{"compound": "NaAlP2Se4S2", "space_group": "P1, #1", "method": "HSE06+D3", "volume [Å³/atom]": 23.5}
{"compound": "Bi2S2Se", "space_group": "R3m, #160", "method": "PBEsol+D3(BJ)", "volume [Å³/atom]": 24.9}
{"compound": "Cd3Zn2Se2Te3", "space_group": "R3m, #160", "method": "DFT-HSE06", "volume [Å³/atom]": 30.2}
{"compound": "Sr2Al3Zn", "space_group": "R-3m", "method": "MACE-MPA-0 (machine-learned potential)", "volume [Å³/atom]": 23.2}
{"compound": "Zn2Hg2SeTe3", "space_group": "P3m1, #156", "method": "DFT (LDA)", "volume [Å³/atom]": 29.2}
{"compound": "KAs", "space_group": "Cmcm, #63", "method": "DFT (LDA)", "volume [Å³/atom]": 29.3, "experiment": "KAs (P212121): volume = 31.13 Å³/atom (293 K, diffraction)"}
{"compound": "Hg2Zn3S2Te3", "space_group": "Imm2", "method": "DFT (LDA)", "volume [Å³/atom]": 26.2}
{"compound": "VTaCSe2", "space_group": "P3m1, #156", "system": "-0.75% biaxial strain parallel to (11-20)", "method": "rVV10", "volume [Å³/atom]": 16.4}
{"compound": "La6Al2O", "space_group": "Fm-3m", "system": "+0.75% uniaxial strain along [110]", "method": "MACE-MPA-0 (machine-learned potential)", "volume [Å³/atom]": 28.4}
{"compound": "Cu2CdGeS2Te2", "space_group": "Fmm2, #42", "method": "DFT-HSE06", "volume [Å³/atom]": 24.3}
{"compound": "MnCo", "space_group": "Pm-3m, #221", "system": "+3.6% biaxial strain parallel to (110)", "method": "MEAM (force field)", "volume [Å³/atom]": 11.8}
{"compound": "NiCr2SnO6", "space_group": "R3, #146", "method": "HISS", "volume [Å³/atom]": 10.2}
{"compound": "NbMn4In", "space_group": "F-43m, #216", "method": "DFT-PBEsol", "volume [Å³/atom]": 13.0}
{"compound": "ZnSiAs2", "space_group": "R3m, #160", "method": "DFT (LDA)", "volume [Å³/atom]": 21.3}
{"compound": "EuAg2Zn2", "space_group": "I4/mmm, #139", "method": "DFT-PBEsol", "volume [Å³/atom]": 19.8}
{"compound": "In3AlAs2Sb2", "space_group": "Pmm2, #25", "system": "+1% [010] uniaxial strain", "method": "PET-OMAD-S (machine-learned potential)", "volume [Å³/atom]": 30.0}